Crystal & Space group & System & Theory & Remark & Result & experimental value \\
\hline
Zr$_2$Zn$_3$Ge & Pmm2 & - & HSE06 & - & frequency of the lowest Γ-point optical mode (negative values denote imaginary frequencies) 81.74 cm^-1 & - \\
Ag$_2$AlBSe$_4$ & I$\bar{4}$ & - & PET-OMAD-S (machine-learned potential) & - & cell volume per atom 21 Å^3/atom & - \\
Ta$_2$Al$_3$In & Fmmm & - & optB88-vdW & - & E$_{form}$ 0.1 eV/atom & - \\
wurtzite cadmium selenide & P6$_3$mc & under biaxial strain of -1% in the (10$\bar{1}$0) plane & HSE06 & - & computed direct gap E$_g$,dir 1.581 eV & unstrained CdSe (hexagonal, P63mc): band gap = 1.74 eV \\
RbMoTeO6 & P312 & +1% uniaxial strain along [0001], other dimensions held & WC & - & N(E) within ~0.2 eV of E$_F$ 0.209 states/eV per atom & - \\
ZnInGe$_3$ & Cm & - & optB88-vdW & doubtful & N(E) within ~0.2 eV of E$_F$ 0.291 states/eV per atom & - \\
barium bismuthate & R3 & - & HSE06 & - & E$_{form}$ -1.7 eV/atom & - \\
NbFe4Au & F-43m & - & HSE06 & - & frequency of the lowest Γ-point optical mode (negative values denote imaginary frequencies) 112.1 cm^-1 & - \\
RuPtCuAl$_3$ & Amm2 & - & HISS+SOC & - & computed electronic band gap 0.0 eV & - \\
stannite Cu$_2$ZnSiTe$_4$ & I$\bar{4}$2m & under biaxial strain of +1.2% in the (100) plane & r2SCAN & - & E(ε) − E(0) 1.771 meV/atom; avg. in-plane stress (+ = tension) 0.879 GPa & - \\
Ga$_5$Sn & Cmmm & - & PBEsol & - & cell volume per atom 19 Å^3/atom & - \\
Au$_4$SnGe$_3$As$_4$ & P1 & - & SevenNet-l3i5 (machine-learned potential) & - & transverse wave speed c$_T$ in a polycrystalline solid 1.280 km/s; Debye temperature derived from elastic moduli 149.2 K & - \\
SrAg2Al & R3m & - & vdW-DF-cx & - & cell volume per atom 25 Å^3/atom & - \\
IrSe2 & P42/mnm & - & PBEsol & - & N(E) within ~0.2 eV of E$_F$ 1.103 states/eV per atom & - \\
Cd$_5$Sn$_3$Se$_8$ & R$\bar{3}$m & - & r²SCAN+SOC & - & N(E) within ~0.4 eV of E$_F$ 0.136 states/eV per atom & - \\
monochlorosilane & Cmc2$_1$ & 4 GPa & rVV10 & - & cell volume per atom 12 Å^3/atom & - \\
Zr4GaGeC2 & P-6m2 & - & PBEsol & - & computed electronic band gap 0.0 eV & - \\
orthorhombic tridymite (silica) & C222$_1$ & under biaxial strain of -1% in the (100) plane & HSE06 & - & cell parameter a 5.002 angstrom; unit-cell parameter b 8.769 angstrom; c-axis lattice parameter 8.264 angstrom; ρ$_{calc}$ 2.202 g/cm3; average nearest-neighbor distance ⟨d$_{NN}$⟩ 1.604 angstrom; min. Si–1NN distance 1.599 angstrom & SiO2 (C2221): a = 5.034, b = 8.755, c = 8.212 Å (diffraction, on the paper's own axes); unstrained SiO2 (α-tridymite, C2221): density = 2.26 g/cm³ \\
Ta$_2$ZrN$_3$ & P6$_3$/mmc & in the unit cell of Ta$_2$NbN$_3$ & r²SCAN+SOC & - & N(E) within ~0.4 eV of E$_F$ 0.330 states/eV per atom & - \\
CuAu-type copper indium sulfide & - & +1% biaxial (001) strain at constant perpendicular cell length & HSE06 & - & computed electronic band gap 1.1 eV & unstrained CuInS2 (I-42d): band gap = 1.53 eV (bulk) \\
LiSc$_2$BiO$_6$ & R3 & - & PBEsol & - & E$_{form}$ -2.4 eV/atom & - \\
Ti$_2$AuC & R3m & - & PET-OMAD-S (machine-learned potential) & - & E$_{form}$ -0.7 eV/atom & - \\
Mn$_4$Al$_3$Ge & P4/mmm & - & PBEsol & - & E$_{form}$ -0.2 eV/atom & - \\
Co$_3$RuAl$_2$ & P4mm & - & HSE06 & - & net spin moment 1.0 μB per atom & - \\